DFT results

| crystal | symmetry | system | expt. | method | remark | result |
|---|---|---|---|---|---|---|
| lithium tetrahydroberyllate | I-4 | - | - | DD-RSH-CAM | - | calculated E_gap 7.4 eV |
| Fe2 Mn1 Si1 | P4/mmm | - | - | r²SCAN | - | calculated density 6.94 g/cc; signed distance to the hull of all other phases (positive above) 40 meV per atom; cohesive energy 4.53 eV/atom; N(EF) 0.30 per eV per atom |
| 4H-tin(IV) sulfide | - | - | - | r²SCAN+rVV10 | - | highest hole effective mass in any crystal direction 3.66 m_0; energy separation between the highest and second-highest valence bands at the VBM k-point 0.48 eV; smallest vertical gap to the next band up among states near the conduction band edge 0.31 eV; smallest energy separation to the next band among states near the valence band maximum 0.02 eV; p-type Fermi surface complexity factor Nv*K* 9.8 |
| Cl3 Li1 Ra1 | Pm-3m | - | - | r²SCAN | without LO-TO splitting | highest optical phonon frequency at Γ 289 cm^-1 |
| Rb4BaW3O12 | P63 | - | - | r²SCAN | - | volume 22 A^3/atom |
| Hf1 S1 Se1 | F-43m | - | - | r²SCAN+rVV10, averaged at 300 K | - | average hole effective mass 0.71 m_0 |
| As1 Cu1 Hf1 Si1 | P4/nmm | - | - | r²SCAN | - | phonon-limited resistivity at 300 K along the most conductive direction (r2SCAN) 12.17 μΩ·cm; resistivity ratio of the least conductive to the most conductive direction at the r2SCAN level 4.2; phonon-limited resistivity at 77 K from the Ziman formula (r2SCAN) 1.74 μΩ·cm; temperature coefficient of the phonon-limited resistivity at 300 K in r2SCAN 0.40 % per K; Drude momentum relaxation time at T = 300 K calculated with r²SCAN 23.7 fs; plasma energy ħω_p (r2SCAN) 3.55 eV |
| Cd2 Er1 Ga1 | Cmcm | - | - | r²SCAN | - | E_form -0.4 eV/atom |
| LiBr·H2O | Pmma | - | LiH2BrO (Cmcm): volume = 12.80 Å³/atom (diffraction) | r²SCAN+rVV10 | - | volume 12 A^3/atom |
| As1 Ba1 Mg1 Sb1 | I4/mmm | - | - | r²SCAN+rVV10, for the best-conducting or the mean polarisation | - | lowest plasmon energy ħω_p (highest-conductivity or averaged polarization) 1.92 eV |
| Ag1 Na1 Sn2 Te3 | R3m | - | - | r²SCAN+rVV10 | - | net magnetization 0.0 μ_B/atom |
| F1 O4 Rb1 S1 | P-1 | - | - | HSE06 | - | calculated min. direct gap 5.20 eV |
| antifluorite potassium hexachloropalladate | - | temperature: 600, doping: 21 | - | a relaxation time of 10 fs in r²SCAN with spin-orbit coupling | - | peak thermoelectric power factor (PF) for electrons at 600 K with a constant relaxation time of 10 fs 22.9 μW/(cm K²); maximum p-type power factor at 600 K (τ = 10 fs) 47.5 μW/(cm K²) |
| H5 La1 Ru1 | Immm | - | - | perturbation theory (r²SCAN) | - | high-frequency dielectric constant used as input to AMSET 8.4 |
| F4 Li4 Mn1 O1 | P4/nmm | - | - | r²SCAN+U | - | E_form -2.9 eV/atom |
| F6 Li1 Na1 Ra2 | Fm-3m | - | - | r²SCAN+rVV10 | - | calculated density 7.01 g/cc; signed distance to the hull of all other phases (positive above) 5 meV per atom; cohesive energy 4.86 eV/atom |
| Br2 Pd1 Pt1 S1 | Cm | temperature: 300, bands: hse06, carriers: electrons, doping: 19 | - | strained cells' levels (r²SCAN, without spin-orbit coupling) | - | conduction-band deformation potential 0.9 eV |
| Al1 Ge2 Li1 Rh4 | P4/mmm | - | - | r²SCAN | - | net magnetization 0.0 μ_B/atom |
| montroydite (mercury(II) oxide) | Pnma | - | formation enthalpy = -90.83 kJ/mol (yellow, orthorhombic, 298 K) | r²SCAN | - | E_form -0.4 eV/atom |
| CeCu2P2 | P-3m1 | temperature: 600, carriers: holes, doping: 21 | - | r²SCAN | - | longitudinal elastic constant supplied to AMSET 178 GPa |
| Bi1 O6 V1 Zn2 | P-1 | - | - | r²SCAN | - | maximum zone-center phonon frequency without the nonanalytic correction 877 cm^-1; phonon frequency ω of the strongest Raman-active mode with 700 < ω < 1400 cm⁻¹ 867 cm^-1; scattering efficiency S of the strongest band at Raman shifts from 700 to 1400 cm⁻¹ 679.0 10⁻⁹ per cm and steradian; total Raman scattering efficiency in the 700–1400 cm⁻¹ range (excluding LO modes) 718.3 10⁻⁹ per cm and steradian; integrated intensity of the strongest Raman peak between 700 and 1400 cm⁻¹ relative to the whole spectrum 26 % |
| boron subarsenide (B6As) | - | - | - | r²SCAN | - | E_form -0.2 eV/atom |
| Cd2 Rh1 | P4/mmm | - | - | r²SCAN | - | calculated density 8.76 g/cc; signed distance to the hull of all other phases (positive above) -6 meV per atom; cohesive energy 2.72 eV/atom; N(EF) 0.30 per eV per atom |
| Ir4 Rh5 Ti1 | C2/m | - | - | r²SCAN | - | net magnetization 0.0 μ_B/atom |